Computed values

compound  space group  method  remark  energy of formation [eV/atom]  expt.
CsCl-type CuY  -  r2SCANh  -  -0.21  formation enthalpy = -39 kJ/mol
3R-zirconium(II) chloride  -  BLYP  it relaxed far from the starting structure  -1.70  ZrCl2 (phase not stated): formation enthalpy = -502 kJ/mol (298.15 K)
Pt$_3$Ho  Pm$\bar{3}$m, cubic  RPBE  -  -1.01  -
AlB2-type MgB2  P6/mmm  rVV10  -  -0.11  formation enthalpy = -55.66 kJ/mol, or -0.1923 eV/atom (calorimetry)
hambergite (Be$_2$BO$_4$H)  -  B3LYP  -  -2.62  -
caesium sodium bismuth chloride  Fm$\bar{3}$m, cubic  B3LYP  -  -1.76  -
Cs3Cu2I5  Pnma  rev-vdW-DF2  -  -1.03  -
rutile MgF2  P42/mnm  revPBE+D3  -  -3.48  formation enthalpy = -1124.2 kJ/mol (298 K)
α-Zn$_2$BaAs$_2$  -  rVV10  -  -0.69  -
klockmannite CuSe  P63/mmc  LDA  -  -0.09  formation enthalpy = -39.5 kJ/mol (298 K)
Pd2ZrGa  Fm-3m  MS2  -  -0.76  -
NdGaO3  Pnma  B3LYP  -  -2.83  -